Computed values

## Heusler TiFe₂Sn (Fm-3m, no. 225), (110) slab, 8.4 Å slab
r²SCAN results
remark: doubtful
WF: 4.4 eV

## LaRuSi (P4/nmm, no. 129), Sb on the Si site, 1 in every 8 substituted
r²SCAN results
length of lattice vector a: 4.276 Å
c-axis lattice parameter: 7.225 Å
⟨dNN⟩ (dopant site, 4-fold coordination): 2.667 Å
change in cell volume per atom: 1.922 %

## Si2CGe (R3m)
GGA-PBEsol results
electronic DOS in a window of about ±0.2 eV centered on the Fermi energy: 0.241 states/eV per atom
average vF: 8.319 10⁵ m/s

## ordered Al₀.₅Ga₀.₅N (P4/mmm, no. 123)
DFT-LDA results
remark: doubtful
average electronic part of the relative permittivity: 6.555
zero-frequency electronic refractive index (directional average): 2.560
measured: Al0.5Ga0.5N (alloy, P63mc): electronic permittivity 4.4 (film, in the basal plane, infrared ellipsometry)

## CSi₃ (R3m, no. 160), P on the Si site (next to 1 C), 1 in every 21 substituted
GGA-PBE results
length of lattice vector a: 3.406 Å
c-axis lattice parameter: 17.65 Å
mean shortest interatomic distance from the doping site: 1.895 Å
change in cell volume per atom: -0.170 %

## Li₃NbS₄ (P-43m, no. 215), Ag on the Li site, 1 in every 12 substituted
HSE results
computed largest spacing between adjacent energy levels near the Fermi level: 3.512 eV
computed gap between the highest occupied and lowest unoccupied levels: 3.512 eV

## GeBiSbTe4 (R3m), sheet, 2 layers
DFT-LDA results
E_vac − E_CBM: 4.4 eV

## Cr₂Te₃ (R-3, no. 148), neutral vacant Cr site (8-fold site), 30-atom supercell
DFT-LDA results
electronic DOS in a window of about ±0.4 eV centered on the Fermi energy: 0.569 states/eV per atom
spin polarization near the Fermi level: 3.98 %
maximum local spin moment: 2.523 μ_B

## SrCaCd₄Sb₄ (C2/m, no. 12), (010) slab, 4.7 Å slab
r²SCAN results
remark: doubtful: it includes the strain energy of another functional's geometry
surface energy: 0.5 J m-2

## ordered GaP₀.₅As₀.₅ (P3m1, no. 156), Ge on the Ga site (site 1 of 6), 1 in every 18 substituted
PET-OMat-S (machine-learned potential) results
substitution energy: 1.0 eV

## bcc In, (111) slab, 15.1 Å slab
r²SCAN results
remark: doubtful
surface energy: 0.3 J m-2
measured: In (I4/mmm): mean surface energy 0.63 J/m² (generally measured just below melting point)

## In2Al3As5 (R3m), (11-20) surface, 4.1 Å film
GGA-PBEsol results
surface energy: 0.6 J m-2